Calculations on LiSrP in P-6m2 with GW (G0W0@PBE) yield a theoretical energy band gap of 1.3 eV.

With HISS, we obtain for LaNiSn in P4/nmm, #129 a theoretical energy band gap of 0.0 eV. In experiments on LaNiSn (Pnma), the band gap is 0 eV (a metal, no gap).

Calculations on AlInMgO4 in R3m, #160 with evGW@r2SCAN yield a theoretical energy band gap of 5.4 eV.

Calculations on Mg3ZnTe4 in P-43m with HSE06 yield a theoretical energy band gap of 2.8 eV.

With evGW0@PBEsol, we obtain for CaGeS4Tl2 in I-42m, #121 a theoretical energy band gap of 2.0 eV.

With HISS+SOC, we obtain for ordered Mg0.5Zn0.5Ag in P4/mmm, #123 a theoretical energy band gap of 0.0 eV.

With r²SCAN, we obtain for Al3Rh2 in P-3m1, #164 a theoretical energy band gap of 0.0 eV.

With DD-PBE0, we obtain for LaInO3 in P63/mmc (-3% uniaxial strain along [11-20], other dimensions held) a theoretical energy band gap of 4.4 eV.

Calculations on GeTa in P-6m2, #187 with r2SCAN+D3(BJ)-ATM yield a theoretical energy band gap of 0.0 eV.

Calculations on Mg2SeTe in P3m1 with r2SCAN+D3(BJ) yield a theoretical energy band gap of 2.4 eV.

Calculations on AgCl6GeK in F-43m, #216 with HSE06 yield a theoretical energy band gap of 3.2 eV.

Calculations on Mn4NiPd3 in P4/mmm, #123 with HISS yield a theoretical energy band gap of 0.0 eV.